Calculations on NbAs [I4$_{1}$md, #109] with WC yield a bulk modulus B of 176 GPa. As measured, it has a bulk modulus of 180 GPa (tetragonal, high-pressure XRD).
With PET-OMat-S (machine-learned potential), we obtain for NiCuTe$_{2}$ [R$\bar{3}$m, #166] a bulk modulus B of 79 GPa.
With GGA-PBEsol, we obtain for LiBSiSe$_{4}$ [I$\bar{4}$, #82] a bulk modulus B of 38 GPa.
With PET-OMAD-S (machine-learned potential), we obtain for SnPbC$_{2}$ [P$\bar{4}$m2, #115] a bulk modulus B of 113 GPa.
With GGA-PBEsol, we obtain for 4H-SiC (P63mc starting geometry) a bulk modulus B of 222 GPa. As measured, SiC (P63mc) has a bulk modulus of 220 GPa (4H, 300 K).
Calculations on EuCd2Ag3 [Cmmm] with SevenNet-0 (machine-learned potential) yield a bulk modulus B of 61 GPa.
Calculations on NiRuSi$_{2}$ [P4/mmm, #123] with PET-OMat-S (machine-learned potential) yield a bulk modulus B of 208 GPa.
With PET-OMat-S (machine-learned potential), we obtain for hexagonal close-packed Ru a bulk modulus B of 295 GPa. Measurements on Ru (P63/mmc) find a bulk modulus of 320.8 GPa (298 K, isothermal).
With GGA-PBEsol, we obtain for RuNi [P4/mmm, #123] a bulk modulus B of 288 GPa.
Calculations on ZrZnO$_{3}$ [R3c, #161] with SevenNet-0 (machine-learned potential) yield a bulk modulus B of 165 GPa.
Calculations on CdS [P6$_{3}$mc, #186] (at the lattice parameters of CdSe) with GGA-PBE yield a bulk modulus B of 27 GPa. Experimentally, unstrained CdS (P63mc) has a bulk modulus of 61.5 GPa.
With SevenNet-0 (machine-learned potential), we obtain for rutile HfO$_{2}$ a bulk modulus B of 195 GPa. In the lab, HfO2 (PbCl2 type, Pnma) shows a bulk modulus of 340 GPa.